According to DFT-PBEsol, rhombohedral Br6CaIn2Pb in #146 (remark: without LO-TO splitting) has a maximum zone-center phonon frequency (no LO-TO splitting) of 179 1/cm.
According to r²SCAN+D3(BJ), beta-GaS in P63/mmc (+1.5% uniaxial strain along [0001]) (remark: without LO-TO splitting) has a maximum zone-center phonon frequency (no LO-TO splitting) of 367 1/cm. As measured, unstrained GaS (layered hexagonal, P63/mmc) has a highest zone-centre phonon of 359 cm⁻¹ (Raman spectroscopy).
According to hybrid DFT (HSE06), tetragonal Mo3Nb5 in #123 (+2% equibiaxial strain in (100)) (remark: without LO-TO splitting) has a maximum zone-center phonon frequency (no LO-TO splitting) of 242 1/cm.
According to DFT (r2SCAN), cubic PbPo in #216 (remark: without LO-TO splitting) has a maximum zone-center phonon frequency (no LO-TO splitting) of 89 1/cm.